Computed values

With LDA, we obtain for BeH$_{2}$ [P4$_{2}$/mnm, No. 136] a bulk modulus of 90 GPa.
With PBE, we obtain for ordered Ge$_{0.75}$Si$_{0.25}$ [P-4m2, No. 115] (+3% (001) biaxial strain) a volume of 23.8 Å³ per atom.
With PBEsol, we obtain for SrAlSi [P-6m2, No. 187] an energy of formation of -0.42 eV per atom.
Calculations on Hf$_{2}$TiN$_{3}$ [P-3m1, No. 164] with r2SCAN yield a density of states within about 0.2 eV of the Fermi level of 0.336 states/eV per atom, a Drude plasma energy (mean over directions) of 7.197 eV, a Drude plasma energy (in the basal plane) of 7.301 eV, a Drude plasma energy (along c) of 6.983 eV, a resistivity times mean free path, ρλ (mean over directions) of 7.938 10⁻¹⁶ Ω m² and a resistivity times mean free path, ρλ (in the basal plane) of 7.380 10⁻¹⁶ Ω m².
Calculations on TiPdGe [F-43m, No. 216] with LDA yield a lowest optical phonon at the zone centre (negative if imaginary) of 214.0 cm⁻¹.
Calculations on scheelite SrWO4 [I41/a] with PBEsol yield a mean electron mass of 2.92 electron masses.
With PBE+D4, we obtain for Au$_{2}$S [Pn-3m, No. 224] (at 4 gigapascals) a mean electron mass of 0.17 electron masses.
When AgI (P63mc) is measured, the highest zone-centre phonon is 112 cm⁻¹ (nanostructure, Raman scattering). Calculations on beta-AgI (at 2 gigapascals) with PBEsol+D3 (remark: without LO-TO splitting) yield a top optical phonon of 159 cm⁻¹.